DFT results

| formula | space group | case | functional | result | measured |
|---|---|---|---|---|---|
| Hf4Se3Te | #5 | (010)-plane biaxial strain: +0.8% | HSE06 | calculated band gap 0.00 eV | - |
| CoFeRu4Sc6 | #123 | uniaxial [100] strain of +3% | LDA | net magnetic moment μ 0.11 μB per atom | - |
| CNb2 | #164 | - | PBEsol | formation energy -0.55 eV atom⁻¹ | CNb2 (phase not stated): formation enthalpy = -0.656 eV/atom (298 K) |
| Mg2NiSe4 | #74 | - | PBEsol+DMFT | maximum PM-phase persistent d-shell moment 0.107 Bohr magnetons; largest unscreened (instantaneous) d-shell local moment 1.007 Bohr magnetons; QP mass enhancement 1.080 | - |
| B-O5Ta2 | - | (001)-plane biaxial strain: +1.5% | r2SCAN0 | calculated minimum direct energy gap 5.795 eV | unstrained O5Ta2 (Amm2): band gap = 4.0 eV (powder, diffuse reflectance) |
| CoLi5O2Se | #123 | - | MACE-MPA-0 (machine-learned potential) | bulk modulus B_0 52 GPa | - |
| paramontroseite O2V | #62 | uniaxial [001] strain of -1% | BEEF-vdW | mean density of states in a window of roughly ±0.4 eV centred on E_F 0.509 states/eV per atom; spin polarization near the Fermi level 95.45 %; largest local spin magnetic moment μ_spin 1.050 Bohr magnetons | - |
| keatite (O2Si) | - | uniaxial [110] strain of -3% | PBEsol | a-axis length 7.460 angstrom; lattice constant c 9.313 angstrom; density ρ 2.312 g cm⁻³; ⟨d_NN⟩ 1.614 angstrom; shortest O–neighbor distance in the first coordination shell 1.607 angstrom; longest O bond length in the first coordination shell 1.626 angstrom | unstrained O2Si (hexagonal quartz-like): density = 2.65 g/cm³; unstrained O2Si (keatite, tetragonal, P41212): a = 7.456, c = 8.604 Å |